Simulation summary

Mo3WS8 (space group Imm2), neutral S vacancy (site 4 of 4), 24-atom cell by rVV10 → computed widest band gap in the vicinity of the Fermi level 0.367 eV, computed HOMO-LUMO energy gap ΔEHL 0.367 eV
TiMoC (space group I-4m2, No. 119), (100) face, film thickness 4.2 Å by LDA (remark: doubtful: it includes the strain energy of another functional's geometry) → surface energy per unit area 2.51 J/m²
NbMoSe3S (space group P3m1) by LDA → computed band gap 0.00 eV
ZrSnS4 (space group P-3m1), V substituting for Zr, 1 in 4 by r2SCAN → net spin magnetization integrated over the cell 1 Bohr magnetons, largest single-site spin moment (m_max) 1.118 Bohr magnetons
wurtzite HgSe (space group P63mc), (11-20) surface, 4.3 Å film by HSE06 → computed lowest direct band-gap energy E_dir 2.204 eV; vs observed: bulk HgSe (F-43m): band gap 0.0 eV (zero-gap material)
In3NAsSb (space group P3m1, No. 156), (11-20) face, film thickness 8.3 Å by SevenNet-0 (machine-learned potential) → surface energy per unit area 0.11 J/m²
Sc3Al (space group Pm-3m, No. 221), (111) face, film thickness 12.6 Å by PBEsol → computed band gap 0.00 eV
MoCr2Ge6 (space group C222), (001) surface, 20.0 Å film by PBE (remark: doubtful) → surface energy per unit area 1.13 J/m²
MoRuGe2 (space group P21, No. 4), (100) face, film thickness 14.7 Å by r2SCAN (remark: doubtful: it includes the strain energy of another functional's geometry) → surface energy per unit area 2.06 J/m²
beta-cristobalite silicon dioxide (space group I-42d, No. 122), (110) face, film thickness 5.3 Å by PBE0@PBE → computed band gap 6.81 eV; vs observed: bulk SiO2 (phase not stated): band gap 8.6 eV (bulk)
Pt2SSe3 (space group P3m1, No. 156), point defect V_S^{0}, 24-site supercell by LDA → DOS near EF (about ±0.4 eV) 0.314 states/eV per atom
LiAg2Ga (space group Fm-3m), (110) surface, 8.8 Å film by PET-MAD-S 1.6 (machine-learned potential) → surface energy per unit area 0.82 J/m²
In2SeS (space group P3m1, No. 156), ultrathin sheet, N = 4 layers by HSE06 (remark: doubtful) → VBM depth below vacuum 6.15 eV
In5NP2As2 (space group R3m, No. 160), (11-20) face, film thickness 6.2 Å by PBE → VBM depth below vacuum 4.93 eV
In2PAs (space group Pmn21, No. 31) by r2SCAN → bulk modulus 63 GPa
Ga3As2Sb (space group Cc, No. 9), (010) face, film thickness 10.7 Å by HSE06@PBE → VBM depth below vacuum 5.03 eV
ZrTiN2 (space group Cmmm), neutral N vacancy (site 2 of 4), 32-atom cell by r2SCAN → DOS near EF (about ±0.4 eV) 0.391 states/eV per atom
GaAl2Sb3 (space group P3m1), (11-20) surface, 6.5 Å film by r2SCAN+rVV10 → electron affinity (EA) 4.91 eV
Sc2InGaO6 (space group R3, No. 146) by MACE-MPA-0 (machine-learned potential) → bulk modulus 167 GPa
Ta2AsP (space group Imm2), (010) surface, 3.4 Å film by PBEsol → electron affinity (EA) 4.82 eV
tin antimonide (space group Pmna, No. 53), (100) face, film thickness 12.0 Å by PBEsol → mean nearest-neighbour distance 2.976 Å, distance between the top and bottom atomic planes of the slab 9.073 Å, minimum atomic pair distance r_min 2.943 Å
HfTa2Ge6 (space group C222, No. 21), point defect V_Ge^{0} (next to 5 Ge, 3 Hf and 2 Ta), 36-atom host supercell, chemical potentials taken from the elemental phases by PBEsol → E_form 2.08 eV
Si4Ge3C (space group P-43m, No. 215), point defect O_i^{0}, 32-atom host supercell, chemical potentials taken from the elemental phases by PBE → E_form -1.83 eV
TiMo (space group Cmmm) by r2SCAN+SOC → DOS near EF (about ±0.2 eV) 1.106 states/eV per atom, mean Fermi speed 4.646 10⁵ m/s
GeSi2N4 (space group Pm, No. 6), point defect V_Si^{0} (site 4 of 4), 28-atom host supercell, chemical potentials taken from the elemental phases by PBEsol → E_form 11.76 eV
Cu2ZnSiSe4 (space group I-4), Al substituting for Zn, 1 in 4 by r2SCAN → substitutional energy 1.08 eV
PtPdSe2S2 (space group P21/c, No. 14), (001) face, film thickness 11.3 Å by PBE (remark: doubtful: so small a gap may close between the k-points) → computed band gap 0.03 eV
r-BN (space group R3m), sheet, 1 layer by HSE06 → computed band gap 5.62 eV; vs observed: BN (R3m): optical gap 6.15 eV (film, 1 layer, 4 K, deep-UV reflectance contrast)
InGa2AlP3As (space group Cm) by SevenNet-l3i5 (machine-learned potential) → enthalpy of mixing ΔH_mix from the R3m end members Ga3AlP3As and In3AlP3As 5.730 meV atom⁻¹
MgCdS2 (space group P3m1, No. 156), point defect Mg_Cd^{0}, 36-atom host supercell, chemical potentials taken from the elemental phases by SevenNet-l3i5+D3(BJ) (machine-learned potential) → E_form -1.68 eV
ScAlO3 (space group R3c) by SevenNet-l3i5+D3(BJ) (machine-learned potential) → single-crystal elastic constant C44 100.7 GPa, max. Γ phonon freq. (computed cell) 703.0 1/cm, ν (Hill average) 0.282, longitudinal wave speed cL in a polycrystal 8.965 km s⁻¹, S-wave velocity of the polycrystalline material 4.940 km s⁻¹, θD from the mean sound velocity 765.1 K; vs observed: ScAlO3 (perovskite, Pnma): longitudinal speed of sound 10.08 km/s (isotropic aggregate value), transverse speed of sound 5.72 km/s (isotropic aggregate)
ZnAl2P2I2 (space group Fmm2, No. 42) by PBE+D3(BJ) → computed band gap 0.75 eV